Compound; Space group; System; Functional; Remark; Theoretical E_g^dir [eV]; measured
3R-molybdenum(IV) selenide; -; two-dimensional structure, 4 monolayers; HSE06@PBE; doubtful: the step to a band edge, which was taken from another method's bands, may not hold here; 1.820; bulk MoSe2 (P63/mmc): smallest direct gap = 1.54 eV (spectroscopic ellipsometry)
SnSSe; P63mc; sheet, 4 layers; HSEsol; -; 1.489; -